Simulation summary

| compound | symmetry | lab value | theory | V/N [Å3/atom] |
|---|---|---|---|---|
| Ga3 In1 O8 Sr2 | R$\bar{3}$m | - | r2SCAN+D3(BJ)-ATM | 13.1 |
| O6 Sr1 Ta2 | P$\bar{3}$1m | O6 Sr1 Ta2 (Pnma): volume = 13.12 Å³/atom (diffraction) | DFT-LDA | 13.8 |
| Ir1 La1 Pd1 | Imma | - | HSE12s | 19.2 |
| CsRbNa4As2 | Pmm2 | - | HSE06 hybrid DFT | 33.0 |
| Ba2Zn4AlSn3 | P-4m2 | - | PET-MAD-S 1.6 (machine-learned potential) | 24.6 |
| O7 P2 Zr1 | Pnnm | O7 P2 Zr1 (Pbca): volume = 14.01 Å³/atom (diffraction) | HSE06 hybrid DFT | 15.6 |
| Co1 O6 Te2 Zn1 | P2$_1$/c | - | r2SCAN meta-GGA | 12.1 |
| Al4 Mg1 Sr1 | P6/mmm | - | r2SCAN+SOC | 22.4 |
| Co5 Ga4 Mn1 | P4/mmm | - | MACE-MPA-0 (machine-learned potential) | 11.9 |
| Ge2 H6 K1 Rb1 | Pm | - | PET-OMat-S+D3(BJ) (machine-learned potential) | 17.2 |
| Al7 Co2 Fe2 | C2/m | - | EAM (force field) | 15.1 |
| MgHgZn2Se4 | Cm | - | r2SCAN+D4 | 24.9 |
| N3 O1 Y8 | C222 | - | DFT (PBEsol) | 19.9 |
| BaMg3 | P63/mmc | - | DFT (PBEsol) | 32.1 |
| Sr3AsSb | Pmmn | - | HSE06 hybrid DFT | 35.7 |
| Cd6 Fe1 | Cmcm | - | r2SCAN meta-GGA | 20.5 |
| Cr1 Mo3 Nb2 | R$\bar{3}$m | - | PET-OMat-S (machine-learned potential) | 16.5 |
| Al12 Hf4 Sc3 Zr1 | P1 | - | DFT (PBEsol) | 18.2 |
| P1 Sb1 | R3m | - | rVV10 | 25.2 |
| Ge1 In5 | Cmmm | - | r2SCAN meta-GGA | 25.2 |
| Ba1 Ga3 In1 Mg1 | P3m1 | - | r2SCAN meta-GGA | 24.6 |
| K2RbTlCd2Si2S8 | P222 | - | SevenNet-l3i5+D3(BJ) (machine-learned potential) | 24.3 |
| Ga2 S1 Se2 | Cm | - | HSE06 hybrid DFT | 24.3 |
| Cu4Zn4Al | I4/mmm | - | r2SCAN meta-GGA | 12.8 |
| Cd1 Hg1 Mg2 Se4 | Cm | - | r2SCAN meta-GGA | 27.7 |
| URhIn | P-62m | - | DFT (PBEsol) | 20.0 |
| Co5 Fe3 | P3m1 | - | DFT (PBEsol) | 10.3 |
| Ni1 Si2 Y6 | P$\bar{6}$2m | - | MACE-MPA-0 (machine-learned potential) | 24.5 |
| SnO | P212121 | SnO (P4/nmm): volume = 18.13 Å³/atom (296 K, diffraction) | DFT (PBEsol) | 19.1 |
| Ag1 F2 Na1 | C2/m | - | HSE06 hybrid DFT | 16.1 |
| Ca3 Cl6 Hg3 O6 Pb1 Sn2 | Cm | - | MACE-MPA-0 (machine-learned potential) | 21.3 |
| Ge2 S1 Se1 Sn2 Te2 | Pm | - | r2SCAN+rVV10 | 27.2 |